Q: What does DFT-PBEsol give for rhombohedral Al2PSb in R3m (remark: without LO-TO splitting)?
A: The highest-frequency Γ mode without LO–TO splitting is 413 cm⁻¹.

Task: estimate the PET-OMat-S (machine-learned potential) result for tetragonal NbWCr2N2 in P4mm (remark: without LO-TO splitting).
Answer: highest-frequency Γ mode without LO–TO splitting 587 cm⁻¹

Q: What does DFT-PBE give for CdPb3TeSe3 in Cm (remark: without LO-TO splitting)?
A: The highest-frequency Γ mode without LO–TO splitting is 151 cm⁻¹.

Q: What does PET-OMAD-S (machine-learned potential) give for trigonal Cd2SeTe in P3m1 (P = 4 GPa) (remark: without LO-TO splitting)?
A: The highest-frequency Γ mode without LO–TO splitting is 199 cm⁻¹.

Task: estimate the DFT-PBEsol result for trigonal InGaP2 in P3m1 (remark: without LO-TO splitting).
Answer: highest-frequency Γ mode without LO–TO splitting 353 cm⁻¹
When InGaP2 (alloy, F-43m) is measured, the highest zone-centre phonon is 372 cm⁻¹ (infrared transmission).

Task: estimate the DFT-PBEsol result for wurtzite zinc(II) sulfide (remark: without LO-TO splitting).
Answer: highest-frequency Γ mode without LO–TO splitting 336 cm⁻¹
As measured, ZnS (F-43m) has a highest zone-centre phonon of 278 cm⁻¹ (at 16 K, by Raman scattering).

Q: What does PET-OMat-S (machine-learned potential) give for rhombohedral CrZrCN in R3m (remark: not the ground state; without LO-TO splitting)?
A: The highest-frequency Γ mode without LO–TO splitting is 634 cm⁻¹.

Task: estimate the MACE-MPA-0 (machine-learned potential) result for Ba2ZrSnO6 in P4/mmm (remark: without LO-TO splitting).
Answer: highest-frequency Γ mode without LO–TO splitting 662 cm⁻¹

Q: What does DFT-PBEsol give for zincblende boron monophosphide ((111) in-plane biaxial strain of -4.5%, no out-of-plane cell relaxation) (remark: without LO-TO splitting)?
A: The highest-frequency Γ mode without LO–TO splitting is 897 cm⁻¹.
Measurements on unstrained BP (zinc blende, F-43m) find a highest zone-centre phonon of 794 cm⁻¹ (300 K, Raman scattering).

Q: What does SevenNet-l3i5 (machine-learned potential) give for trigonal PdNi in P-3m1 (remark: without LO-TO splitting)?
A: The highest-frequency Γ mode without LO–TO splitting is 291 cm⁻¹.

Task: estimate the MACE-MPA-0 (machine-learned potential) result for cubic ZrSiO4 (zirconium orthosilicate) in F-43m (remark: without LO-TO splitting).
Answer: highest-frequency Γ mode without LO–TO splitting 968 cm⁻¹
Experimentally, ZrSiO4 (zircon, tetragonal, I41/amd) has a highest zone-centre phonon of 1008 cm⁻¹ (Raman spectroscopy).

Task: estimate the r2SCAN+rVV10 result for orthorhombic InOF (indium oxide fluoride) in Fddd ([100]–[010] shear strain: +6.75%) (remark: without LO-TO splitting).
Answer: highest-frequency Γ mode without LO–TO splitting 647 cm⁻¹

Q: What does MACE-MPA-0 (machine-learned potential) give for rhombohedral Cd2InGa3O8 in R-3m (remark: without LO-TO splitting)?
A: The highest-frequency Γ mode without LO–TO splitting is 636 cm⁻¹.

Task: estimate the DFT-PBE result for orthorhombic GeSiO4 in Cmmm (-0.75% (001) biaxial strain) (remark: without LO-TO splitting).
Answer: highest-frequency Γ mode without LO–TO splitting 868 cm⁻¹

Task: estimate the PET-OMAD-S (machine-learned potential) result for rhombohedral SnSi4Ge5 in R3m (remark: without LO-TO splitting).
Answer: highest-frequency Γ mode without LO–TO splitting 392 cm⁻¹

Q: What does DFT (LDA) give for rhombohedral GeBiSbS4 in R3m (remark: without LO-TO splitting)?
A: The highest-frequency Γ mode without LO–TO splitting is 291 cm⁻¹.